At the HSE06@PBE level, rhombohedral Hf1 La2 O6 Pb1 [R-3, rhombohedral] (external pressure of 3 GPa) shows a calculated band gap of 3.33 eV.
At the SCAN level, tetragonal Pd1 Rh1 [P4/mmm, tetragonal] ([110] axis strained uniaxially by -3.6%) shows a calculated band gap of 0.00 eV.
At the PBE0@PBE level, monoclinic Mo1 O6 W1 [Pm, monoclinic] (biaxially strained by +3% in the (001) plane) shows a calculated band gap of 4.19 eV.
At the PBE+D3 level, cubic Bi1 Br6 Cs2 Li1 [Fm-3m, cubic] ([111] axis strained uniaxially by -0.5%) shows a calculated band gap of 2.81 eV.
At the DFT-LDA level, Ga2AlN3 [P3m1] (-1.2% biaxial strain in the (10-10) plane) shows a calculated band gap of 2.37 eV. Experimentally, Ga2AlN3 (alloy, P63mc) has a band gap of 4.09 eV (film, photoluminescence peak).
At the GGA-PBE level, tetragonal Cu1 La1 Nd1 O4 [I4mm, tetragonal] ([110] axis strained uniaxially by -2.4%) shows a calculated band gap of 0.00 eV.
According to GGA-PBEsol, monoclinic C4 Nb1 Ta3 [C2/m, monoclinic] ([001] axis strained uniaxially by -0.5%) has a calculated band gap of 0.00 eV.
According to rev-vdW-DF2, orthorhombic Bi2 Na2 O3 S1 [Imm2, orthorhombic] (external pressure of 4 GPa) has a calculated band gap of 1.51 eV.
At the GW (G₀W₀@PBE) level, trigonal Al1 B1 N2 [P3m1, trigonal] shows a calculated band gap of 5.58 eV.
At the PBE0 level, zincblende BP shows a calculated band gap of 2.69 eV. When BP (F-43m) is measured, the band gap is 2.0 eV (adamantine, 300 K).
According to HSE06@PBE, trigonal LiNbO3 (biaxially strained by +3% in the (0001) plane) has a calculated band gap of 5.36 eV. Measurements on unstrained LiNbO3 (R3c) find a band gap of 3.88 eV (UV absorption edge).
At the DFT-LDA level, rocksalt ScP [Fm-3m, cubic] shows a calculated band gap of 0.00 eV. In experiments on ScP (Fm-3m), the band gap is 1.1 eV (p to d gap).
At the HSE03 level, trigonal Ga2 In2 Se3 Te1 [P3m1, trigonal] (+2.25% [1-100]/[0001] shear strain) shows a calculated band gap of 0.49 eV.
At the PBE+D3 level, trigonal Se1 Zn1 [P3m1, trigonal] (at the lattice parameters of ZnS) shows a calculated band gap of 1.94 eV. When unstrained Se1 Zn1 (zincblende, F-43m) is measured, the band gap is 2.67 eV.
At the GGA-PBE level, an atomically thin sheet of Ge1 S4 Sc2 shows a calculated band gap of 0.37 eV.
At the GGA-PBEsol level, GeSi2C2 [R3m] (+1.6% biaxial strain in the (0001) plane, other dimensions held) shows a calculated band gap of 0.00 eV.
According to GGA-PBEsol, CdHgZn3Te5 [Cm] (+1% uniaxial strain along [001]) has a calculated band gap of 0.53 eV.
At the MS2 level, orthorhombic B1 N2 Sb1 [Pmmn, orthorhombic] (external pressure of 1.5 GPa) shows a calculated band gap of 0.00 eV.
According to GGA-PBE, monoclinic Hf2 O8 Pb1 Si1 [P2, monoclinic] (at the lattice parameters of SnHf2SiO8) has a calculated band gap of 2.29 eV.
At the HSE06+D3(BJ) level, Rb4SrSe2F2 [P4/mmm] shows a calculated band gap of 2.00 eV.
At the PW91 level, layered perovskite Sr2Nb2O7 [Cmc2_1, orthorhombic] (biaxially strained by -1% in the (100) plane) shows a calculated band gap of 2.64 eV. When unstrained Sr2Nb2O7 (layered perovskite, Cmc21) is measured, the band gap is 4.0 eV.
According to HSEsol, rhombohedral C1 Cs4 Pb1 Te1 [R3m, rhombohedral] has a calculated band gap of 1.79 eV.
According to HSE, monoclinic As3 Ga2 In2 Sb1 [Pm, monoclinic] (remark: doubtful: the step to a band edge, which was taken from another method's bands, may not hold here) has a calculated band gap of 0.00 eV.
According to GGA-PBE, an atomically thin sheet of Pt1 Te2 has a calculated band gap of 0.75 eV.
At the PBE+D3 level, In3AlSbAs3 [P3m1] shows a calculated band gap of 0.00 eV.
At the LAK level, TiTa2Nb3N6 [P3m1] (-0.8% biaxial strain in the (0001) plane) shows a calculated band gap of 0.00 eV.
According to GW (G₀W₀@PBE), rhombohedral Al1 In1 Sb2 [R3m, rhombohedral] (+6.75% [11-20]/[0001] shear strain) has a calculated band gap of 0.36 eV.
According to GGA-PBE, monoclinic Al2 O8 Sn1 W1 [Cm, monoclinic] (+3.38% [100]/[010] shear strain) has a calculated band gap of 1.99 eV.
According to HSE, tetragonal Ga2 In1 P2 Sb1 [I-4m2, tetragonal] (at the lattice parameters of InGa2As2Sb) has a calculated band gap of 0.59 eV.
At the HSE level, tetragonal O3 Sr1 Zr1 [P4mm, tetragonal] shows a calculated band gap of 5.00 eV.
According to HSE06@PBE, zinc-blende AlAs [F-43m] (+2.25% biaxial strain in the (001) plane, other dimensions held) has a calculated band gap of 2.01 eV. Measurements on unstrained AlAs (sphalerite, F-43m) find a band gap of 2.23 eV (298 K).
At the GGA-PBE level, orthorhombic Al5 As6 Ga1 [Pmm2, orthorhombic] ([010] axis strained uniaxially by -1%) shows a calculated band gap of 1.41 eV.